{"compound": "tetragonal RbCuTe", "space_group": "P4/nmm, No. 129", "method": "HSE", "calculated energy band gap [eV]": 1.17}
{"compound": "orthorhombic ordered PdSn0.5Ge0.5", "space_group": "Pmn2_1, No. 31", "system": "-2% uniaxial strain along [100]", "method": "rVV10", "cell volume per atom [Å³/atom]": 18.8}
{"compound": "ferrite (Fe)", "system": "-1.5% biaxial strain in the (001) plane", "method": "GGA-PBE", "cell volume per atom [Å³/atom]": 11.2, "measured": "unstrained Fe (Im-3m): volume 11.78 Å³/atom (diffraction)"}
{"compound": "trigonal ordered Sn0.2Si0.8C", "space_group": "P3m1, No. 156", "system": "-2% uniaxial strain along [0001]", "method": "WC", "calculated minimum direct band gap [eV]": 2.495}
{"compound": "monoclinic ordered Ge0.125Si0.875", "space_group": "Cm, No. 8", "method": "PET-MAD-S 1.6 (machine-learned potential)", "lowest q = 0 optical phonon frequency ν_opt (minus sign if imaginary) [cm-1]": 102.6}
{"compound": "AuIn3", "space_group": "P63/mmc", "method": "GGA-PBEsol", "mass per unit volume [g cm⁻³]": 9.660, "average nearest-neighbor distance [Å]": 2.923, "unit cell dimension a [Å]": 6.936, "lattice constant c [Å]": 4.468, "closest interatomic contact involving gold [Å]": 2.923}
{"compound": "orthorhombic EuTi4O9", "space_group": "Pmmn, No. 59", "method": "PBE+U", "unit cell dimension a [Å]": 3.839, "lattice constant b [Å]": 14.72, "lattice constant c [Å]": 6.618}
{"compound": "hexagonal HfVS4", "space_group": "P-6m2, No. 187", "system": "spins ferromagnetic", "method": "vdW-DF-C09", "remark": "doubtful: it includes the strain energy of another functional's geometry", "formation energy [eV per atom]": -1.30}
{"compound": "monoclinic CrTiCN", "space_group": "Cm, No. 8", "system": "+0.75% biaxial strain in the (001) plane", "method": "DFT-LDA", "total magnetic moment per atom [μ_B/atom]": 0.00}
{"compound": "monoclinic InGa5P3As3", "space_group": "Cm, No. 8", "system": "-0.75% biaxial strain in the (001) plane", "method": "DFT-LDA", "directional harmonic mean hole mass ⟨1/m_h*⟩⁻¹ [m0]": 0.146}
{"compound": "orthorhombic Mg2CdPb", "space_group": "Pmm2, No. 25", "system": "-1% biaxial strain in the (100) plane", "method": "GGA-PBE", "remark": "doubtful: the k-mesh, or the interpolation on it, may be too coarse", "density of states N(E) averaged over approximately E_F ± 0.2 eV [states/eV per atom]": 0.358, "Fermi-surface average of v_F [10⁵ m/s]": 9.629}
{"compound": "tetragonal Cs2AuSbI6", "space_group": "P4/mmm, No. 123", "method": "PET-MAD-S 1.6 (machine-learned potential)", "stiffness matrix element C44 [GPa]": 7.44}
{"compound": "tetragonal CoNi3Si8", "space_group": "P4/mmm, No. 123", "method": "DFT-LDA", "cell volume per atom [Å³/atom]": 12.6}
{"compound": "AuCu4In3", "space_group": "P-6m2", "method": "GGA-PBEsol", "cell volume per atom [Å³/atom]": 17.1}
{"compound": "trigonal MoSeTe", "space_group": "P-3m1, No. 164", "system": "-1.2% biaxial strain in the (0001) plane", "method": "PBE+D3(BJ)", "calculated energy band gap [eV]": 0.37}
{"compound": "NbSnS4", "system": "sheet, +0.75% uniaxial strain in its plane, at right angles to a shortest lattice vector", "method": "GGA-PBEsol", "lateral strain ε_lat (in-plane) [%]": -0.164}
{"compound": "tetragonal NaMnTaO4", "space_group": "P4_122, No. 91", "method": "r²SCAN", "highest spin moment of any atom [Bohr magnetons]": 4.510}
{"compound": "monoclinic ordered Ge0.5Si0.5SSe", "space_group": "C2, No. 5", "method": "DFT-LDA", "average electron effective mass [m0]": 0.48}
{"compound": "monoclinic Y2HfTiO7", "space_group": "Cm, No. 8", "method": "GGA-PBE", "minimum first-shell coordination distance d_min of Ti [Å]": 1.800, "maximum distance from Ti to its first-shell neighbors [Å]": 1.928}
{"compound": "orthorhombic Hf2ZrNb2N5", "space_group": "Immm, No. 71", "system": "+1.5% biaxial strain in the (001) plane", "method": "GGA-PBEsol", "cell volume per atom [Å³/atom]": 11.3}
{"compound": "rhombohedral ScBi2SbTe6", "space_group": "R3m, No. 160", "method": "PBE+D3(BJ)", "calculated minimum direct band gap [eV]": 0.454}
{"compound": "hexagonal RbSn2AsBr2", "space_group": "P-6m2, No. 187", "system": "on the lattice of RbPb2AsBr2", "method": "PET-OMat-S (machine-learned potential)", "stiffness matrix element C44 [GPa]": 9.27, "polycrystalline Poisson's ratio ν (Hill average)": 0.312, "longitudinal wave velocity of the polycrystalline aggregate [km s⁻¹]": 2.744, "speed of sound (shear waves, polycrystal) [km s⁻¹]": 1.433, "Debye characteristic temperature from elastic data [K]": 145.9}
{"compound": "tetragonal CdSnO2", "space_group": "P4mm, No. 99", "method": "r²SCAN", "calculated energy band gap [eV]": 0.79}
{"compound": "Cu2Mn2AsSb", "space_group": "P4mm", "method": "PW91", "remark": "not the ground state", "calculated energy band gap [eV]": 0.00}
{"compound": "rhombohedral Li2Zn2NP", "space_group": "R3m, No. 160", "method": "SevenNet-0 (machine-learned potential)", "bulk modulus B_0 [GPa]": 70}
{"compound": "SnS", "system": "sheet", "method": "HSE", "calculated energy band gap [eV]": 3.04}
{"compound": "antifluorite Mg2Sn", "space_group": "Fm-3m, No. 225", "method": "optB88-vdW", "lowest q = 0 optical phonon frequency ν_opt (minus sign if imaginary) [cm-1]": 178.4}
{"compound": "trigonal Si2CGe", "space_group": "P3m1, No. 156", "method": "PET-OMat-S (machine-learned potential)", "formation energy [eV per atom]": 0.34}
{"compound": "monoclinic ordered ScTa0.5Nb0.5O4", "space_group": "P2, No. 3", "system": "+2.25% shear strain between [010] and [100]", "method": "mBJ", "average electron effective mass [m0]": 2.07}
{"compound": "orthorhombic BaPbPI", "space_group": "Pmm2, No. 25", "method": "GGA-PBE", "mass per unit volume [g cm⁻³]": 4.250, "average nearest-neighbor distance [Å]": 2.999, "unit cell dimension a [Å]": 4.400, "lattice constant b [Å]": 5.255, "lattice constant c [Å]": 8.488, "mean bond length between the P site and its 4 nearest neighbours [Å]": 2.934}
{"compound": "trigonal ZrHf2SSe5", "space_group": "P3m1, No. 156", "system": "+1% uniaxial strain along [0001]", "method": "rVV10", "cell volume per atom [Å³/atom]": 25.6}
{"compound": "trigonal Pb5Ge11", "space_group": "P3m1, No. 156", "system": "on the lattice of Sn5Ge11", "method": "GGA-PBEsol", "density of states N(E) averaged over approximately E_F ± 0.4 eV [states/eV per atom]": 0.217}